CAM-B3LYP run on CsSmGeSe4 (P212121), on the r2SCAN+rVV10 structure (remark: 4f levels left out) finished: theoretical minimum direct band gap = 5.28 eV [experiment: band gap = 2.2 eV]
hybrid DFT (HSE06) run on lithium perchlorate (Pnma, No. 62) finished: theoretical minimum direct band gap = 8.44 eV
DD-RSH-CAM with spin-orbit coupling run on cubic perovskite cesium calcium chloride, geometry from r2SCAN plus rVV10 nonlocal correlation finished: theoretical minimum direct band gap = 9.11 eV
LC-ωPBE run on NaBa2Cu3S5 (C2/m, No. 12), geometry: r2SCAN finished: theoretical minimum direct band gap = 7.06 eV
revTPSS run on B20 RuGe finished: theoretical minimum direct band gap = 0.28 eV [experiment: band gap = 0.15 eV (B20 cubic, ceramic, electrical resistivity)]
r²SCAN+D3 run on BaCuTeF (P4/nmm, No. 129) finished: theoretical minimum direct band gap = 1.20 eV [experiment: band gap = 2.3 eV (298 K, bulk sample)]
TASK run on karrooite (MgTi2O5) (Cmcm), on the r2SCAN structure finished: theoretical minimum direct band gap = 3.71 eV [experiment: band gap = 3.4 eV (pseudobrookite)]
G0W0 from r²SCAN run on orthorhombic silver niobate (Pbcm, No. 57), geometry: r2SCAN finished: theoretical minimum direct band gap = 3.38 eV [experiment: band gap = 2.8 eV (polycrystal, UV-vis absorption)]